We ran r2SCAN on Hf4NbMoC6 (C2/m) and found that its lattice constant a is 16.76 Å, its cell length b is 3.221 Å, its cell parameter along the c axis is 5.586 Å, its density is 11.38 g/cm3, its mean nearest-neighbour distance is 2.268 Å and its angle between the a and c axes of the conventional cell is 109.4 deg. We ran r2SCAN on ZnIn3AsSe4 (P1) and found that its lattice constant a is 5.864 Å, its cell length b is 7.154 Å, its cell parameter along the c axis is 7.195 Å, its density is 5.280 g/cm3 and its mean nearest-neighbour distance is 2.533 Å. We ran r2SCAN on HfMn2Nb (P4/mmm, #123) and found that its lattice constant a is 3.094 Å, its cell parameter along the c axis is 6.220 Å, its density is 10.63 g/cm3 and its mean nearest-neighbour distance is 2.663 Å. When Al3GaP2Sb2 (R3m, #160) is calculated with r2SCAN, the lattice constant a is 4.116 Å, the cell parameter along the c axis is 40.45 Å, the density is 3.828 g/cm3 and the mean nearest-neighbour distance is 2.466 Å. We ran r2SCAN on Mo2N (P63/mmc) and found that its lattice constant a is 2.856 Å, its cell parameter along the c axis is 10.21 Å, its density is 9.485 g/cm3 and its mean nearest-neighbour distance is 2.164 Å. Measurements on Mo2N (phase not stated) find a density of 9.441 g/cm³ (X-ray density). When IrO4Pd (Cmmm, #65) is calculated with r2SCAN, the lattice constant a is 6.359 Å, the cell length b is 6.376 Å, the cell parameter along the c axis is 3.185 Å, the density is 9.327 g/cm3, the mean nearest-neighbour distance is 1.949 Å and the shortest bond length from Pd to its first coordination sphere is 1.988 Å. When CaIn2SnO6 (R3) (at 9 GPa) is calculated with HSE06, the lattice constant a is 5.447 Å, the cell parameter along the c axis is 14.38 Å, the density is 6.533 g/cm3, the mean nearest-neighbour distance is 2.075 Å, the shortest bond length from Ca to its first coordination sphere is 2.211 Å and the largest Ca–ligand distance in the first coordination shell is 2.391 Å. We ran r2SCAN on Ag2B2S2SeTe (C2, #5) (ε_biax = +1.2% in the (001) plane) and found that its lattice constant a is 10.42 Å, its cell length b is 5.535 Å, its cell parameter along the c axis is 6.099 Å, its density is 5.619 g/cm3, its mean nearest-neighbour distance is 2.160 Å and its shortest bond length from S to its first coordination sphere is 1.924 Å. We ran r2SCAN on C4GeSi3Ta2 (I-4m2, #119) (ε_biax = -4.5% in the (110) plane) and found that its lattice constant a is 3.331 Å, its cell parameter along the c axis is 23.84 Å, its density is 7.154 g/cm3, its mean nearest-neighbour distance is 1.982 Å, its shortest bond length from Ta to its first coordination sphere is 2.061 Å and its largest Ta–ligand distance in the first coordination shell is 2.081 Å. When half-Heusler GeIrNb (F-43m, #216) (uniaxial strain ε = -1.5% along [111]) is calculated with r2SCAN, the lattice constant a is 5.975 Å, the density is 11.14 g/cm3, the mean nearest-neighbour distance is 2.567 Å, the shortest bond length from Ge to its first coordination sphere is 2.569 Å, the largest Ge–ligand distance in the first coordination shell is 2.594 Å and the average strain perpendicular to the loading direction is 0.439 %. When CdSb2Sr2 (Cmc21, #36) (uniaxial strain ε = +1% along [001]) is calculated with HSE06, the lattice constant a is 4.760 Å, the cell length b is 17.89 Å, the cell parameter along the c axis is 8.046 Å, the density is 5.149 g/cm3, the mean nearest-neighbour distance is 3.070 Å and the shortest bond length from Sb to its first coordination sphere is 2.869 Å. We ran PBEsol on ε-Ti2N (P42/mnm) and found that its lattice constant a is 4.903 Å, its cell parameter along the c axis is 3.003 Å, its density is 5.049 g/cm3, its mean nearest-neighbour distance is 2.058 Å, its shortest bond length from Ti to its first coordination sphere is 2.058 Å and its largest Ti–ligand distance in the first coordination shell is 2.059 Å. Experimentally, Ti2N (P42/mnm) has a = 4.945, c = 3.034 Å (database) and a density of 4.91 g/cm³ (X-ray density). We ran r2SCAN on ordered GaP0.75As0.25 (P3m1, #156) and found that its lattice constant a is 3.880 Å, its cell parameter along the c axis is 12.80 Å, its density is 4.447 g/cm3, its mean nearest-neighbour distance is 2.375 Å, its shortest bond length from P to its first coordination sphere is 2.365 Å and its largest P–ligand distance in the first coordination shell is 2.374 Å. When In2Mg (Cmmm, #65) is calculated with r2SCAN, the lattice constant a is 4.573 Å, the cell length b is 13.86 Å, the cell parameter along the c axis is 4.502 Å, the density is 5.910 g/cm3 and the mean nearest-neighbour distance is 3.183 Å. When HgTe3Zn2 (P3m1, #156) is calculated with HSE06, the lattice constant a is 4.442 Å, the cell parameter along the c axis is 10.91 Å, the density is 6.362 g/cm3, the mean nearest-neighbour distance is 2.689 Å, the shortest bond length from Te to its first coordination sphere is 2.655 Å and the largest Te–ligand distance in the first coordination shell is 2.811 Å. We ran r2SCAN on ZrTiV2N4 (Pmmm) and found that its lattice constant a is 3.032 Å, its cell length b is 4.298 Å, its cell parameter along the c axis is 6.038 Å, its density is 6.269 g/cm3 and its mean nearest-neighbour distance is 2.081 Å.